Calculated properties

| compound | symmetry | case | method | remark | result | measured |
|---|---|---|---|---|---|---|
| ZrGeSiN4 | Imma | +1% biaxial strain in the (001) plane, other dimensions held | r²SCAN | - | mean distance to the nearest neighbour 1.901 Å; shortest distance from N to its first shell of neighbours 1.763 Å; longest distance from N to its first shell of neighbours 2.189 Å | - |
| Cr4Zn2CN | P-3m1 | - | r²SCAN | doubtful: the cells may be in different spin or electronic states, so their differences needn't come from the stated change | bulk modulus 191 GPa | - |
| VCrPt6 | No. 123 | biaxially strained by +1.5% in the (001) plane | r²SCAN | - | net magnetic moment 0.53 μB/atom | - |
| perovskite MgGeO3 | No. 62 | - | HSE | - | calculated band gap 4.99 eV | MgGeO3 (Pbca): optical gap 5.68 eV (polycrystal, 295 K, diffuse reflectance) |
| Pb7S6Se | No. 148 | - | mBEEF | doubtful: it includes the strain energy of another functional's geometry | formation energy -0.55 eV/atom | - |
| V2AuAl | No. 139 | fixed Ta2AuAl cell | r²SCAN | - | elastic constant C13 54.68 GPa; elastic constant C33 159.8 GPa; elastic constant C44 69.46 GPa; Poisson's ratio (Hill average) 0.276 | - |
| Mg5ZnSSe5 | No. 146 | - | LDA | - | calculated smallest direct gap 2.521 eV | - |
| UAs | No. 194 | from an initial WZ structure | HSE | - | largest spin moment on one atom 2.606 μB; energy relative to the Pm-3m structure 16.55 meV/atom; density of states within about 0.2 eV of the Fermi level 0.158 states/eV per atom; spin polarisation near the Fermi level 46.34 % | UAs (NaCl type, Fm-3m): ordered moment 2.2 μB (for U, type IA phase, below 63 K) |